DFT results

LaRu3Si2 [P6/mmm], -1.6% biaxial strain in the (0001) plane
functional: DFT (PBEsol)
N(E) within ~0.2 eV of EF: 0.949 states/eV per atom
energy relative to the unstrained structure: 6.659 meV atom⁻¹
mean biaxial stress (tension positive): -3.812 GPa

NbCo2 [Fd-3m]
functional: DFT (PBEsol)
N(E) within ~0.2 eV of EF: 1.565 states/eV per atom

HfZr2CN2 [Imm2], +5.4% shear strain between [001] and [100]
functional: DFT (PBE)
N(E) within ~0.2 eV of EF: 0.277 states/eV per atom
energy relative to the unstrained structure: 22.70 meV atom⁻¹
shear stress: 11.00 GPa

orthorhombic ordered SnS₁.₅Se₀.₅ [Pmc2₁, No. 26], +2% strain applied along the [010] axis
functional: SevenNet-0+D3(BJ) (machine-learned potential)
V/N: 23.3 Å3/atom

trigonal vanadium tin telluride (VSnTe₄) [P3̄m1, No. 164]
functional: PBE+D3(BJ)
N(E) within ~0.2 eV of EF: 0.695 states/eV per atom
degree of spin polarisation around EF: 59.31 %
maximum site-projected spin moment: 1.614 μ_B

tetragonal GeHfO₃ [I4/m, No. 87]
functional: DFT (PBE)
electron effective mass m*: 0.44 m_e

Be3Ti [R-3m], +2.4% uniaxial strain along [11-20]
functional: r2SCAN meta-GGA
magnetization M: 0.23 μB per atom

rhombohedral ordered AlP₀.₅As₀.₅ [R3m, No. 160], +4.5% biaxial (0001) strain at constant perpendicular cell length
functional: RPBE
energy relative to the unstrained structure: 45.62 meV atom⁻¹
mean biaxial stress (tension positive): 6.495 GPa

orthorhombic C₂HfN₂Ti₃ [Pmm2, No. 25], -1.5% strain applied along the [010] axis
functional: DFT (PBEsol)
N(E) within ~0.2 eV of EF: 0.264 states/eV per atom
energy relative to the unstrained structure: 4.511 meV atom⁻¹
uniaxial stress (+ tensile, − compressive): -9.382 GPa

M'-yttrium tantalate [P2/c, No. 13]
functional: PET-OMat-S+D3(BJ) (machine-learned potential)
V/N: 12.3 Å3/atom
experiment: volume 12.25 Å³/atom (diffraction)

rhombohedral scandium indium gallium oxide (Sc₂InGaO₆) [R3, No. 146], shear strain of +4.5% between the [0001] and [112̄0] directions
functional: DFT-LDA
calculated min. direct gap: 3.822 eV

B5P3N2 [R3m]
functional: r2SCAN meta-GGA
heat of formation: -0.32 eV/atom